Calculated properties

Within r2SCAN meta-GGA, monoclinic W2IrPt in P2/m (superlattice with a 4 + 4 repeat) is found to have a crystal density of 20.73 g cm⁻³, a mean distance to the closest neighbouring atom of 2.723 Å, a cell length a of 4.894 Å, a cell parameter along the b axis of 2.762 Å, a lattice parameter c of 17.90 Å and a lattice parameter β (conventional cell) of 90.06 °.
cubic Hf3Si in Pm-3n was studied in r2SCAN meta-GGA, where its crystal density equals 12.12 g cm⁻³, its mean distance to the closest neighbouring atom equals 2.762 Å, its cell length a equals 5.365 Å and its mean interatomic distance between hafnium and its 14 nearest neighbouring atoms equals 3.117 Å.
Within HSE06 hybrid DFT, tetragonal ordered ZnS0.5Te0.5 in I-42d is found to have a crystal density of 5.006 g cm⁻³, a mean distance to the closest neighbouring atom of 2.442 Å, a cell length a of 5.784 Å, a lattice parameter c of 11.52 Å and a mean interatomic distance between tellurium and its 4 nearest neighbouring atoms of 2.640 Å.
Within r2SCAN meta-GGA, trigonal InSn in P-3m1 (superlattice with a 4 + 4 repeat) is found to have a crystal density of 7.269 g cm⁻³, a mean interatomic distance between indium and its 12 nearest neighbouring atoms of 3.342 Å and a mean interatomic distance between tin and its 12 nearest neighbouring atoms of 3.366 Å.
Within HSE06 hybrid DFT, trigonal Na2SrSeS in P-3m1 (superlattice with a 2 + 2 repeat) is found to have a crystal density of 3.101 g cm⁻³, a mean distance to the closest neighbouring atom of 2.873 Å, a cell length a of 4.526 Å, a lattice parameter c of 14.77 Å, a mean interatomic distance between selenium and its 7 nearest neighbouring atoms of 2.994 Å and a mean interatomic distance between sulfur and its 7 nearest neighbouring atoms of 2.929 Å.
Within r2SCAN meta-GGA, orthorhombic Ti2ZnO in Cmcm is found to have a crystal density of 5.862 g cm⁻³, a mean distance to the closest neighbouring atom of 2.178 Å, a cell length a of 2.914 Å, a cell parameter along the b axis of 16.84 Å, a lattice parameter c of 4.089 Å and a mean interatomic distance between oxygen and its 6 nearest neighbouring atoms of 2.131 Å.
orthorhombic ordered Ru2Si0.5Ge0.5 in Pmc21 (superlattice with a 1 + 1 repeat) was studied in r2SCAN meta-GGA, where its crystal density equals 10.45 g cm⁻³, its mean distance to the closest neighbouring atom equals 2.464 Å, its cell length a equals 4.053 Å, its cell parameter along the b axis equals 7.453 Å, its lattice parameter c equals 5.312 Å and its mean interatomic distance between silicon and its 10 nearest neighbouring atoms equals 2.595 Å.
Within r2SCAN meta-GGA, tetragonal Nb2Pd in I4/mcm is found to have a crystal density of 9.279 g cm⁻³, a mean distance to the closest neighbouring atom of 2.665 Å, a cell length a of 6.373 Å, a lattice parameter c of 5.151 Å and a mean interatomic distance between niobium and its 15 nearest neighbouring atoms of 3.102 Å.
monoclinic IrRuO4 in P21 (superlattice with a 2 + 2 repeat) was studied in r2SCAN meta-GGA, where its crystal density equals 10.26 g cm⁻³, its mean distance to the closest neighbouring atom equals 1.986 Å, its cell length a equals 6.889 Å, its cell parameter along the b axis equals 4.872 Å, its lattice parameter c equals 6.895 Å and its lattice parameter β (conventional cell) equals 90.02 °.
tetragonal Ti4Fe2IrRh in P4/nmm (superlattice with a 2 + 2 repeat) was studied in DFT (PBEsol), where its crystal density equals 9.134 g cm⁻³, its mean distance to the closest neighbouring atom equals 2.603 Å, its cell length a equals 4.256 Å, its lattice parameter c equals 12.01 Å, its mean interatomic distance between iridium and its 8 nearest neighbouring atoms equals 2.607 Å and its mean interatomic distance between rhodium and its 8 nearest neighbouring atoms equals 2.602 Å.
When Fe2CoSi (F-43m) is measured, a = 5.64 Å (polycrystal, 295 K, powder X-ray diffraction). Within r2SCAN meta-GGA, inverse Heusler Fe2CoSi in F-43m is found to have a crystal density of 7.651 g cm⁻³, a mean distance to the closest neighbouring atom of 2.410 Å, a cell length a of 5.567 Å and a mean interatomic distance between silicon and its 8 nearest neighbouring atoms of 2.410 Å.
Within DFT (PBEsol), orthorhombic Ti6NbMoCu4 in Pmmm (superlattice with a 1 + 1 repeat) is found to have a crystal density of 6.874 g cm⁻³, a mean distance to the closest neighbouring atom of 2.647 Å, a cell length a of 3.125 Å, a cell parameter along the b axis of 6.375 Å, a lattice parameter c of 8.854 Å and a mean interatomic distance between molybdenum and its 14 nearest neighbouring atoms of 2.855 Å.